Simulation summary

Crystal & Symmetry & Case & Theory & Remark & Result & expt. \\
\hline
alpha-PbO2-type GeO2 & Pbcn, #60 & Se_O, substitution level 1/16 & PBEsol+D3(BJ) & - & computed widest gap in the density of states around EF 0.409 eV; computed HOMO-LUMO gap 0.409 eV & undoped GeO2 (rutile, P42/mnm): band gap = 4.6 eV \\
Ta4Co5Sb5 & I-4 & Fe substituting for Co (7-fold site), 1 in 10 & HSE & - & computed widest gap in the density of states around EF 1.099 eV; computed HOMO-LUMO gap 1.099 eV; total spin moment ms of the cell 1 Bohr magnetons; highest spin magnetic moment among all atomic sites 1.836 Bohr magnetons & - \\
MgBiO3 (magnesium bismuth oxide) & R3, #146 & - & HISS & - & computed widest gap in the density of states around EF 2.935 eV; computed HOMO-LUMO gap 2.935 eV & - \\
Mg3Zn4O7 & C2/m & - & r²SCAN & - & computed widest gap in the density of states around EF 2.898 eV; computed HOMO-LUMO gap 2.898 eV & - \\
Tl2HSI & P4mm & As substituting for S, 1 in 6 & r²SCAN & - & computed widest gap in the density of states around EF 1.017 eV; computed HOMO-LUMO gap 0.000 eV & - \\
In3PAs2 & Pm & - & HSE & - & computed widest gap in the density of states around EF 0.684 eV; computed HOMO-LUMO gap 0.684 eV & In3PAs2 (alloy, F-43m): band gap = 0.7 eV (0 K, transmission edge and photoluminescence) \\
Cd2GeAs4 & Pnma, #62 & - & HSE & - & computed widest gap in the density of states around EF 0.673 eV; computed HOMO-LUMO gap 0.673 eV & - \\
Lu2SiO5 & P21/c, #14 & - & HSE & - & computed widest gap in the density of states around EF 6.281 eV; computed HOMO-LUMO gap 6.281 eV & Lu2SiO5 (C2/c): optical gap = 6.6 eV (8 K) \\
ilmenite-type ZnSnO3 & R-3, #148 & Pb_Zn, substitution level 1/8 & HSE & - & computed widest gap in the density of states around EF 2.025 eV; computed HOMO-LUMO gap 2.025 eV & undoped ZnSnO3 (R-3): optical gap = 3.7 eV (at an unstated temperature, by optical absorption) \\
2H delafossite YCuO2 & - & Br_O, substitution level 1/16 & HSE & - & computed widest gap in the density of states around EF 1.599 eV; computed HOMO-LUMO gap 1.106 eV; total spin moment ms of the cell 1 Bohr magnetons; highest spin magnetic moment among all atomic sites 0.190 Bohr magnetons & undoped YCuO2 (phase not stated): optical gap = 3.5 eV \\
LiSbS2 & R-3, #148 & V_S^{0} (5-fold site), 48-site supercell & HSE & - & computed widest gap in the density of states around EF 1.256 eV; computed HOMO-LUMO gap 1.256 eV & - \\
B3 BeTe & - & Cr_Be, substitution level 1/27 & DD-r2SCANH & - & computed widest gap in the density of states around EF 1.296 eV; total spin moment ms of the cell 4 Bohr magnetons; highest spin magnetic moment among all atomic sites 3.788 Bohr magnetons & undoped BeTe (F-43m): band gap = 2.8 eV (indirect) \\
Na2H4AlO4Cl & P4/nmm, #129 & Al_Na^{0}, 48-site supercell & HSE & doubtful: the cell's symmetry or starting geometry may have kept it from a lower structure & computed widest gap in the density of states around EF 5.583 eV; computed HOMO-LUMO gap 0.000 eV & - \\
Ga6Te5Se & - & Hg_Ga (site 2 of 6) in a sheet, substitution level 1/18 & HSE & - & computed widest gap in the density of states around EF 1.410 eV; total spin moment ms of the cell 1 Bohr magnetons; highest spin magnetic moment among all atomic sites 0.131 Bohr magnetons & - \\
elpasolite Rb2NaAlF6 & Fm-3m, #225 & vanadium dopant on an aluminum site, substitution level 1/4 & r²SCAN & doubtful: the run may have ended in a false, metastable or unconverged electronic or spin state & computed widest gap in the density of states around EF 4.049 eV; computed HOMO-LUMO gap 0.000 eV & - \\
cubic ZnS & - & - & HSE & - & computed widest gap in the density of states around EF 3.386 eV; computed HOMO-LUMO gap 3.386 eV & band gap = 3.6 eV (sphalerite) \\
GaAl5N5P & R3 & O substituting for N (site 2 of 3), 1 in 10 & evGW0@r2SCAN & doubtful & computed widest gap in the density of states around EF 1.641 eV & - \\
MgZnO2 (magnesium zinc oxide) & I-42d, #122 & Li_Zn, 25% Li doping, +0.75% biaxial strain in the (001) plane & r2SCANh & - & computed widest gap in the density of states around EF 3.485 eV; computed HOMO-LUMO gap 0.000 eV; total spin moment ms of the cell 1 Bohr magnetons; highest spin magnetic moment among all atomic sites 0.157 Bohr magnetons & Mg0.5Zn0.5O (alloy): band gap = 4.5 eV (film) \\
PdSnS4 (palladium tin sulfide) & C2/m, #12 & Sn_Pd^{0}, 36-site supercell & r2SCAN+rVV10 & - & computed widest gap in the density of states around EF 0.798 eV; computed HOMO-LUMO gap 0.798 eV & - \\
MgZn2O3 (magnesium zinc oxide) & P-3m1, #164 & - & GGA-PBEsol & - & computed widest gap in the density of states around EF 1.560 eV; computed HOMO-LUMO gap 1.560 eV & MgZn2O3 (alloy, P63mc): band gap = 3.99 eV (film, optical transmission) \\
Mg2Cd2S3Se & Cmmm, #65 & V_S^{0} (next to 2 Cd and 4 Mg), 32-site supercell & HSE & - & computed widest gap in the density of states around EF 1.422 eV; computed HOMO-LUMO gap 1.422 eV & - \\
alpha-PbO2-type SnO2 & Pbcn & - & BEEF-vdW & - & computed widest gap in the density of states around EF 0.946 eV; computed HOMO-LUMO gap 0.946 eV & SnO2 (Pbcn): band gap = 3.74 eV (film, optical transmission) \\
FrTlCl3 (francium thallium chloride) & R-3, #148 & In_Tl (site 1 of 2), substitution level 1/6 & HSE & - & computed widest gap in the density of states around EF 2.401 eV; computed HOMO-LUMO gap 2.401 eV & - \\
Bi2Pt2O7 (bismuth platinum oxide) & Fd-3m, #227 & Cd_Bi, substitution level 1/8 & r²SCAN & - & computed widest gap in the density of states around EF 1.021 eV; computed HOMO-LUMO gap 0.000 eV & - \\